Simulation summary

DFT (r2SCAN) gives hexagonal Hf$_{3}$Ni$_{2}$IrAl$_{3}$ (P$\bar{6}$2m, No. 189) an enthalpy of formation of -0.74 eV per atom.
DFT (PBE) predicts that hexagonal ordered Cs$_{0.25}$Li$_{0.75}$I$_{0.25}$Cl$_{0.75}$ (P$\bar{6}$2c, No. 190) has an enthalpy of formation of -1.75 eV per atom.
DFT (PBE) gives tetragonal Cu$_{3}$VO$_{4}$ (I$\bar{4}$2m, No. 121) an enthalpy of formation of -1.18 eV per atom.
r²SCAN+D4 gives rhombohedral Bi$_{2}$GeTe$_{4}$ (R$\bar{3}$m, No. 166) an enthalpy of formation of -0.19 eV per atom. As measured, it has a formation enthalpy of -149.8 kJ/mol (powder, 298 K, EMF of concentration cells).
DFT (r2SCAN) gives orthorhombic SrMnO$_{2}$ (Cmcm, No. 63) an enthalpy of formation of -2.44 eV per atom.
r²SCAN+D4 predicts that tetragonal SbF$_{3}$ (P4$_{2}$/mnm, No. 136) has an enthalpy of formation of -2.48 eV per atom. Experiment gives SbF3 (Ama2) a formation enthalpy of -907 kJ/mol.
DFT (r2SCAN) predicts that Cr3O8 (P-3) has an enthalpy of formation of -1.77 eV per atom.
r²SCAN+rVV10 gives orthorhombic HfTa$_{5}$Se$_{3}$ (Pmmn, No. 59) an enthalpy of formation of -0.66 eV per atom.
DFT (r2SCAN) gives tetragonal ThCo$_{2}$Be$_{2}$ (I4/mmm, No. 139) an enthalpy of formation of -0.15 eV per atom.
DFT (r2SCAN) gives RbBiO2 (R-3m) an enthalpy of formation of -1.33 eV per atom.
r²SCAN+U gives rhombohedral MnCl$_{3}$ (R$\bar{3}$c, No. 167) an enthalpy of formation of -1.17 eV per atom.
DFT (PBE) gives UIrS3 (Pnma) an enthalpy of formation of -0.89 eV per atom.
DFT (r2SCAN) predicts that monoclinic Cs$_{4}$Ni$_{3}$IrO$_{8}$ (C2/m, No. 12) has an enthalpy of formation of -1.27 eV per atom.
DFT (r2SCAN) gives tetragonal Mg$_{2}$NCl (P4/nmm, No. 129) an enthalpy of formation of -1.23 eV per atom.
r²SCAN+rVV10 predicts that rhombohedral RhSCl (R3m, No. 160) has an enthalpy of formation of -0.79 eV per atom.
DFT (r2SCAN) gives orthorhombic BeUN$_{2}$ (Cmcm, No. 63) an enthalpy of formation of -1.40 eV per atom.